First-principles data

CoMoAs2 in P63/mmc | optPBE-vdW | average volume per atom: 15.4 Å³ per atom
CeSnO4 in P4/nmm, (2+2) SL | r2SCAN | average volume per atom: 12.2 Å³ per atom
PdPtB in Pmn21, (1+1) SL | r2SCAN | average volume per atom: 12.9 Å³ per atom
molybdenum | EAM (force field) | average volume per atom: 15.6 Å³ per atom [observed: volume = 15.58 Å³/atom (diffraction)]
RbLaS2 in R-3m | r2SCAN | average volume per atom: 30.8 Å³ per atom [observed: volume = 30.54 Å³/atom (293 K, diffraction)]
Ir3NiAu in P2/c, (2+2) SL | PET-OMat-S (machine-learned potential) | average volume per atom: 14.5 Å³ per atom
Mn4Fe in I4/m | SevenNet-l3i5 (machine-learned potential) (remark: doubtful: it relaxed to a cell whose proportions differ from the given one's by over 8%) | average volume per atom: 10.8 Å³ per atom
Au2Al in Pnma | r2SCAN | average volume per atom: 16.5 Å³ per atom
TaPtSe4 in P-3m1, (1+1) SL | optB88-vdW | average volume per atom: 23.1 Å³ per atom
CdSiN2 in I-42d | PBEsol | average volume per atom: 11.8 Å³ per atom
ZnCd5S2Te4 in P3m1 | Stillinger-Weber (force field) | average volume per atom: 29.8 Å³ per atom
ScNiZn in Imma | MACE-MPA-0 (machine-learned potential) | average volume per atom: 15.1 Å³ per atom
Hf2V2FeRuNi2 in Pmm2, (1+1) SL | PET-OMat-S (machine-learned potential) | average volume per atom: 14.3 Å³ per atom
Nb5V5Cr2 in Pmmm, (1+1) SL | r2SCAN | average volume per atom: 15.0 Å³ per atom
ordered CaAlGaSn0.5Ge0.5 in Cmm2, (2+2) SL | r2SCAN | average volume per atom: 21.1 Å³ per atom
LaAu4In in F-43m | PBEsol | average volume per atom: 20.6 Å³ per atom
MnRhCoAl in F-43m | PBEsol | average volume per atom: 12.3 Å³ per atom
Hf2ZrTaW4Si4 in Amm2, (1+1) SL | HSE06 | average volume per atom: 15.9 Å³ per atom
Ba2FeRuO6 in Fm-3m | PBEsol+U | average volume per atom: 12.7 Å³ per atom
Al2AsP in P-6m2, 3 + 3 superlattice | r2SCAN | average volume per atom: 17.0 Å³ per atom
ordered Hf0.5Zr0.5NiAuSi2 in P-4m2, (2+2) SL | r2SCAN | average volume per atom: 15.2 Å³ per atom
ordered Al0.5Ga0.5 in C2/m, (2+2) SL | r2SCAN | average volume per atom: 17.6 Å³ per atom
LaAlTeSe in P1, (2+2) SL | PBEsol | average volume per atom: 26.0 Å³ per atom
ordered Si0.5Ge0.5SSe in C2/m, (2+2) SL | PET-OMat-S+D3(BJ) (machine-learned potential) | average volume per atom: 26.4 Å³ per atom
TaTi in Pmma, (2+2) SL | MACE-MPA-0 (machine-learned potential) | average volume per atom: 17.7 Å³ per atom
TaMnO2F4 in P4/mmm, (2+2) SL | PET-OMat-S (machine-learned potential) (remark: not the ground state) | average volume per atom: 15.6 Å³ per atom
cubic scandium nitride | revTPSS | average volume per atom: 11.5 Å³ per atom [observed: volume = 10.94 Å³/atom (diffraction)]
TiFe2Ga in P4/mmm | PBEsol | average volume per atom: 12.0 Å³ per atom [observed: TiFe2Ga (Fm-3m): volume = 12.54 Å³/atom (diffraction)]
TaNbCrMoC2 in P3m1, (2+2) SL | r2SCAN | average volume per atom: 12.6 Å³ per atom
HfTaSi in Pnma | PBEsol | average volume per atom: 17.3 Å³ per atom
β-tin in I41/amd | PET-OMAD-S (machine-learned potential) | average volume per atom: 26.8 Å³ per atom [observed: volume = 27.06 Å³/atom (298 K, diffraction)]
ZnCdTi2O6 in R3, 1 + 1 superlattice | BEEF-vdW | average volume per atom: 11.4 Å³ per atom